Experimentally, Mg2Y (P63/mmc) has a volume of 25.65 Å³/atom (diffraction). According to MEAM (force field), C14 Mg2Y [P63/mmc] has a volume of 26 Å³/atom.

At the PBE+U level, a Fe(Ga) center in cubic gallium nitride (1 in 16) shows a net spin moment of the cell of 5 μB and a largest spin moment on one atom of 3.649 μB.

According to PBE+D3(BJ), an ultrathin sheet of triclinic Sn₃Se₂S₄ [P1̄] (1 layer) has an electron affinity of 5.2 eV.

Measurements on MgO (Fm-3m) find a bulk modulus of 162 GPa (300 K). At the PBEsol level, rock-salt magnesium oxide shows a bulk modulus of 151 GPa.

At the PBE0@PBE level, trigonal B₃PAsSb [P3m1] shows a calculated band gap of 1.7 eV.

According to r2SCAN, a sheet of rhombohedral Bi2Se3 [R-3m] (2 layers) has an ionization potential of 5.7 eV.

At the PBEsol level, Pb2HfSnO6 [Pmm2] shows a lattice constant a of 4.097 Å, a lattice constant b of 8.146 Å, a lattice constant c of 4.155 Å, a density of 9.671 g/cm³, a mean distance to the nearest neighbour of 2.131 Å and a mean distance from Hf to its 6 nearest neighbours of 2.066 Å.

According to rVV10, an ultrathin sheet of trigonal TiPBr [P3m1] (2 layers) has a calculated smallest direct gap of 0.927 eV.

At the PBE level, a neutral Ga(Al) center (site 2 of 4) in triclinic GaAl₂P₂As [P1] (24-atom cell) (remark: doubtful) shows a calculated widest gap near the Fermi level of 1.464 eV.

At the RPBE level, a (110)-oriented surface of cubic W (tungsten) [Im3̄m] (8.9 Å film) shows a density of states within about 0.2 eV of the Fermi level of 0.711 states/eV per atom.

At the LDA level, a (100)-oriented surface of orthorhombic NbTi [Cmmm] (8.1 Å film) (remark: doubtful: it includes the strain energy of another functional's geometry) shows a surface energy of 2.4 J/m2.

At the PBEsol+D3(BJ) level, orthorhombic Cs₂Pb₂Cl₅F [Amm2] (remark: doubtful: it includes the strain energy of another functional's geometry) shows an energy of mixing from CsPbF3 and CsPbCl3 in the Amm2 structure of -1.282 meV/atom.

Measurements on bulk GaAs (F-43m) find a band gap of 1.4 eV (300 K). According to HSE06@PBE, a (110)-oriented surface of zinc-blende gallium arsenide [F4̄3m] (16.0 Å film) has a calculated band gap of 1.5 eV.

According to r2SCAN, monoclinic ordered Si₀.₅Ge₂.₅N₄ [Pm] has a lattice constant a of 7.965 Å, a lattice constant b of 3.052 Å, a lattice constant c of 7.980 Å and a β of the conventional cell of 119.9 °.

At the RPBE level, triclinic Ta₄Nb₂CN₂ [P1] (remark: doubtful: it includes the strain energy of another functional's geometry) shows a formation energy of -0.8 eV/atom.

According to PBEsol, orthorhombic Hf₃SiO₈ [Cmmm] has a formation energy of -3.3 eV/atom.

According to PBE+D3(BJ), a S(I) center in tetragonal ordered Cd₀.₅Hg₀.₅BrI [P4̄m2] (1 in 8) has a substitution energy of 2.0 eV.

According to PET-MAD-S 1.6 (machine-learned potential), AuGaTe2 [P3m1] has a shear modulus (Hill average) of 13.16 GPa, a Young's modulus (Hill average) of 36.31 GPa, an elastic constant C11 of 72.95 GPa, an elastic constant C12 of 49.48 GPa, an elastic constant C13 of 30.69 GPa and an elastic constant C33 of 86.58 GPa.

At the r2SCAN level, a (101̄1)-oriented surface of ilmenite-type sodium niobate [R3̄] (17.9 Å film) shows an electron affinity of 2.6 eV.

At the PET-OMAD-S (machine-learned potential) level, orthorhombic Pt₂InAs [Pmn2₁] shows a lowest optical phonon at the zone centre (negative if imaginary) of 51.31 cm⁻¹.

At the PBE level, a neutral V(S) center (site 1 of 2) in tetragonal ordered SrSe₀.₅S₀.₅ [P4/nmm] (32-atom cell) shows a mean outward shift of the defect site's first shell of neighbours of 0.007 Å and a largest shift of a host atom of 0.031 Å.

According to PBE+D3(BJ), a neutral Oᵢ center in trigonal TiSnS₃Se [P3m1] (24-atom cell) has a largest shift of a host atom of 0.791 Å.

According to PBE, an As(Te) center (site 4 of 5) in monoclinic ordered W₀.₅Mo₀.₅Te₁.₂₅S₀.₂₅Se₀.₅ [Cm] (1 in 10) (remark: doubtful: it includes the strain energy of another functional's geometry) has a substitution energy of 0.5 eV.

At the PBE level, a (001)-oriented surface of tetragonal YSc₄N₅ [I4/m] (9.1 Å film) (remark: doubtful: it includes the strain energy of another functional's geometry) shows a surface energy of 1.0 J/m2.

In the lab, the (110) surface of AlSb (F-43m) shows an ionisation energy of 5.22 eV ((110) face). At the revPBE+D3 level, a (110)-oriented surface of cubic AlSb (aluminum antimonide) [F4̄3m] (13.1 Å film) shows an ionization potential of 4.8 eV.

At the WC level, a (112̄0)-oriented surface of rhombohedral GeSiCSn [R3m] (9.4 Å film) shows a work function of 4.5 eV.

At the PBEsol level, a (100)-oriented surface of orthorhombic Si₃Ge₂Sn [Imm2] (4.0 Å film, hydrogen-capped) shows an ionization potential of 4.7 eV.

At the SevenNet-l3i5 (machine-learned potential) level, tetragonal CaMnFeAs₂ [I4̄m2] (remark: doubtful: it relaxed to a cell whose proportions differ from the given one's by over 8%) shows a lowest optical phonon at the zone centre (negative if imaginary) of 110.7 cm⁻¹.

According to PBEsol, an ultrathin sheet of HgGeBr₆ has a mean distance to the nearest neighbour of 2.533 Å, a height between the outermost atoms of 2.966 Å, a lattice constant a of 6.738 Å and a mean distance from Br to its nearest neighbour of 2.495 Å.

According to LDA, a (010)-oriented surface of monoclinic Bi₃SbSeTe₅ [Cm] (4.3 Å film) has a mean distance to the nearest neighbour of 2.756 Å, a distance between the film's outermost nuclei of 4.150 Å and a shortest distance between two atoms of 2.642 Å.

According to PBEsol, monoclinic Ag₅CuSn₂ [Pm] has a density of states within about 0.4 eV of the Fermi level of 0.267 states/eV per atom.

At the r2SCAN level, a neutral V(N) center (next to 5 Hf and 1 Zr) in tetragonal ordered Hf₀.₇₅Zr₀.₂₅N [P4/mmm] (32-atom cell, from the pure elements) shows a formation energy of 3.6 eV.